{"compound": "Na4AuI2Cl", "space_group": "P2/m", "method": "DFT-HSE06", "calculated band gap [eV]": 2.87}
{"compound": "YCu₃P₂", "space_group": "P3̄m1", "method": "PBEsol+SOC", "calculated band gap [eV]": 0.00}
{"compound": "alpha′-Ag₃In", "space_group": "Pm3̄m", "system": "shear strain of +1.12% between the [001] and [110] directions", "method": "DFT-HSE06", "calculated band gap [eV]": 0.00}
{"compound": "Na₂BeGeSe₂S₂", "space_group": "C2", "method": "DFT-HSE06", "calculated band gap [eV]": 3.47}
{"compound": "L12 NbRu3", "space_group": "Pm-3m", "system": "+2% uniaxial strain along [001]", "method": "HISS", "calculated band gap [eV]": 0.00, "expt.": "unstrained NbRu3 (phase not stated): band gap 0 eV (a metal, no gap)"}
{"compound": "Sr₂WO₅", "space_group": "C2/c", "system": "(001) in-plane biaxial strain of -2.4%", "method": "DFT-HSE06", "calculated band gap [eV]": 3.95, "expt.": "unstrained Sr2WO5 (Pna21): band gap 4.0 eV (powder, UV-vis diffuse reflectance)"}
{"compound": "zinc-blende GaN", "space_group": "F-43m", "system": "+1.5% uniaxial strain along [111]", "method": "revPBE0", "calculated band gap [eV]": 3.60, "expt.": "unstrained GaN (F-43m): band gap 3.28 eV"}
{"compound": "V₆N₂O", "space_group": "P3̄1m", "method": "DFT (LDA)", "calculated band gap [eV]": 0.00}
{"compound": "Li₆PN", "space_group": "P3̄m1", "system": "2/2 superlattice", "method": "DFT (LDA)", "calculated band gap [eV]": 0.53}
{"compound": "CuGaCl₄", "space_group": "I4̄", "system": "(001) in-plane biaxial strain of +1%", "method": "DFT-HSE06", "calculated band gap [eV]": 3.92}
{"compound": "La4Pt2Cu3Ag3", "space_group": "Fmm2", "method": "WC", "calculated band gap [eV]": 0.00}
{"compound": "Ca2AuN", "space_group": "R-3m", "method": "DFT-HSE06", "calculated band gap [eV]": 1.34}
{"compound": "VTiCN", "space_group": "R3m", "system": "P = 5 GPa", "method": "HISS", "calculated band gap [eV]": 0.00}
{"compound": "Mn₂FeRu", "space_group": "Pmm2", "system": "P = 4 GPa", "method": "r2SCAN+rVV10", "calculated band gap [eV]": 0.00}
{"compound": "AlB2N3", "space_group": "Imm2", "method": "DFT-HSE06", "calculated band gap [eV]": 4.51}
{"compound": "As₂S₂Se", "space_group": "R3m", "method": "v2-sregTM", "calculated band gap [eV]": 0.80, "expt.": "As2S2Se (amorphous): optical gap 1.79 eV (298 K, photon energy where absorption coefficient is about 8 cm-1, optical transmission)"}